formula  space group  method  result  experiment
Tl$_2$Te$_3$  Pnma  DFT (r2SCAN)  ΔH$_f$ -0.22 eV per atom  Tl2Te3 (C2/c): formation enthalpy -90.2 kJ/mol (at 298 K, by electromotive force measurements)
HgCaCl$_4$  P2$_1$/c  G0W0@r2SCAN (with r2SCAN's spin-orbit coupling added)  calculated direct bandgap E$_g$,dir (G0W0 with SOC) 4.16 eV; calculated offset of the smallest direct gap above the band gap in G0W0 with SOC 0.00 eV  -
GaNaSeS  Ima2  r2SCAN+rVV10  net spin moment 0.00 μ_B/atom  -
Ag$_3$PtNa$_2$  R$\bar{3}$m  linear response in PBEsol  electron-phonon coupling strength 0.16  -